[LDA] Cs2NaYCl6 in Fm-3m, at 1.5 GPa: computed energy gap = 4.9 eV
[PBE] trigonal ordered Sn0.375Si0.125Ge0.5 in P3m1, No. 156, under biaxial strain of -1.5% in the (11-20) plane, other dimensions fixed: computed energy gap = 0.0 eV
[LDA (VWN)] CaCu5-type Cu5Sr: computed energy gap = 0.0 eV
[LDA+U] tetragonal ordered HgSe0.8Te0.2 in I-4m2, No. 119: computed energy gap = 0.0 eV
[LDA] tetragonal GaIn2P3 in I-4m2, No. 119: computed energy gap = 0.5 eV
[r2SCAN] zircon-type ScPO4 in I41/amd: computed energy gap = 5.3 eV; vs experiment: optical gap 7.5 eV (powder, exciton peak in VUV luminescence excitation spectrum)
[PBE] monoclinic InN2Y in P21/m, No. 11, ε_biax = +1.5% in the (010) plane: computed energy gap = 0.5 eV
[PW91] Al4P2AsSb in Pmm2: computed energy gap = 0.6 eV
[HSEsol] rhombohedral BaFe2O6Ti in R3, No. 146, +1% uniaxial strain parallel to [0001]: computed energy gap = 3.0 eV
[optB88-vdW] orthorhombic BiLiSeTe in Pmn21, No. 31, +1% uniaxial strain parallel to [001]: computed energy gap = 0.8 eV
[LDA] CuAu-ordered GaAs0.5Sb0.5, +3% uniaxial strain parallel to [001]: computed energy gap = 0.0 eV; vs experiment: unstrained GaAs0.5Sb0.5 (alloy, F-43m): band gap 0.81 eV
[GW (G₀W₀@PBE)] trigonal C2PbSi in P3m1, No. 156, ε_biax = -1.5% in the (10-10) plane: computed energy gap = 1.2 eV